MACE-MPA-0 (machine-learned potential) predicts that Al3NPAs (Cm, No. 8) has a volume of 17.4 Å³ per atom.

In experiments on ZrGa3 (I4/mmm), the volume is 17.21 Å³/atom (diffraction). DFT (PBE) predicts that ZrGa3 (I4/mmm, No. 139) has a volume of 17.6 Å³ per atom.

RPBE gives AlGaAs2 (P3m1) a volume of 24.2 Å³ per atom.

Measurements on Sc2O2S (P63/mmc) find a volume of 13.43 Å³/atom (diffraction). rSCAN predicts that scandium oxysulfide (Sc2O2S) (I4/mmm, No. 139) has a volume of 14.0 Å³ per atom.

PBE+D3(BJ) predicts that MoReS4 (P-6m2, No. 187) (at 0.5 GPa) has a volume of 16.8 Å³ per atom.

PET-OMAD-S (machine-learned potential) predicts that Cs2TlInF6 (Fm-3m) has a volume of 20.9 Å³ per atom.

PET-MAD-S 1.6 (machine-learned potential) predicts that In8SeSTe6 (Cmm2, No. 35) (at 1.5 GPa) has a volume of 29.7 Å³ per atom.

DFT (PBE) gives Li2TaNbO6 (R3, No. 146) a volume of 10.9 Å³ per atom.

GFN1-xTB (tight binding) gives WMo2ReS8 (Pmm2, No. 25) (-2.4% uniaxial strain parallel to [010]) (remark: doubtful: it relaxed to a cell whose proportions differ from the given one's by over 8%) a volume of 17.1 Å³ per atom.

revPBE+D3(BJ) gives Rb2GeSnIBr5 (Pmmm, No. 47) a volume of 37.4 Å³ per atom.

optB88-vdW gives SbScSe2Te (R3m) a volume of 28.2 Å³ per atom.

PET-OMat-S (machine-learned potential) gives CrNbN2 (Fd-3m, No. 227) a volume of 9.9 Å³ per atom.

DFT (PBEsol) predicts that Mn6O (P-31m) (+1.5% uniaxial strain along [0001]) has a volume of 9.9 Å³ per atom.

PET-OMAD-S (machine-learned potential) predicts that BaBPF10 (P-62m, No. 189) (biaxially strained by +1.5% in the (0001) plane) has a volume of 15.0 Å³ per atom.

MACE-MPA-0 (machine-learned potential) predicts that TaNbO5 (I4mm, No. 107) has a volume of 19.4 Å³ per atom.

EAM (force field) gives CoCu3Al8 (C2, No. 5) (biaxially strained by +1% in the (001) plane) a volume of 15.8 Å³ per atom.

PET-MAD-S 1.6 (machine-learned potential) predicts that Li2TaNbS6 (R3, No. 146) (biaxially strained by -2% in the (0001) plane) has a volume of 18.7 Å³ per atom.

PET-OMAD-S (machine-learned potential) gives W2TeO9 (P4/mmm, No. 123) (biaxially strained by +2% in the (001) plane) a volume of 14.7 Å³ per atom.

Measurements on GeTe (Fm-3m) at ambient pressure find a volume of 27.16 Å³/atom (diffraction). optB88-vdW gives alpha-GeTe (R3m) (at 1 GPa) a volume of 27.7 Å³ per atom.

MACE-MPA-0 (machine-learned potential) predicts that PtCd4 (P4/nbm, No. 125) has a volume of 22.6 Å³ per atom.

optB88-vdW gives Ga2NSb (P-4m2, No. 115) a volume of 20.2 Å³ per atom.

DFT (PBE) gives AuCd4 (Ccce, No. 68) a volume of 23.7 Å³ per atom.

rSCAN predicts that luzonite Ga0.75Al0.25As (at 6 GPa) has a volume of 21.2 Å³ per atom.

DFT (PBEsol) predicts that Zr3TiO8 (P-43m) has a volume of 10.8 Å³ per atom.

Stillinger-Weber (force field) gives Zn3SeTe2 (I-4m2, No. 119) (+2.4% uniaxial strain parallel to [001]) a volume of 26.7 Å³ per atom.

MACE-MPA-0+D3(BJ) (machine-learned potential) gives Sb2Si3O9 (P63/m, No. 176) a volume of 13.8 Å³ per atom.

As measured, unstrained TiAl2 (Cmmm) has a volume of 16.09 Å³/atom (diffraction). DFT (PBE) predicts that TiAl2 (Cmmm) (-1% uniaxial strain along [010]) has a volume of 15.9 Å³ per atom.

DFT (PBE) predicts that Ti2RuAl3 (I-4m2) (-1.2% biaxial strain in the (001) plane) has a volume of 15.6 Å³ per atom.

DFT (PBEsol) gives Au4C3 (R-3m, No. 166) (at 2.5 GPa) a volume of 13.8 Å³ per atom.

In the lab, unstrained TiB2 (P6/mmm) shows a volume of 8.55 Å³/atom (diffraction). r2SCAN meta-GGA gives AlB2-type titanium diboride (P6/mmm, No. 191) (biaxially strained by -1% in the (11-20) plane) a volume of 8.4 Å³ per atom.

PW91 gives PbBi (P4/mmm) a volume of 32.2 Å³ per atom.

DFT (PBEsol) predicts that IrCoNiAl3 (P3m1) has a volume of 12.3 Å³ per atom.